1. CsRbSe [F-43m]: MS2 volume 46.8 Å³/atom
2. Mg₂ZrS₃O [Cm]: PBEsol bulk modulus 26 GPa
3. antiperovskite Ca3SnO [Pm-3m]: HSE06 (remark: without LO-TO splitting) top optical phonon 290 cm-1
4. LaW₂Si₂C [P4/mmm]: MS1 density of states within about 0.4 eV of the Fermi level 0.419 states/eV per atom
5. zinc-blende AlAs [F-43m], +3% uniaxial strain along [110]: GFN1-xTB (tight binding) volume 21.9 Å³/atom; vs lab value: unstrained AlAs (F-43m): volume = 22.67 Å³/atom (diffraction)
6. NbVCN [P-6m2]: r2SCAN volume 10.2 Å³/atom
7. ScAl₂N₃ [I4̄m2], -1% uniaxial strain along [001]: BEEF-vdW energy relative to the unstrained cell 0.549 meV/atom, uniaxial stress, positive in tension -1.335 GPa
8. Al3GaO4 [C2]: r2SCAN volume 12.8 Å³/atom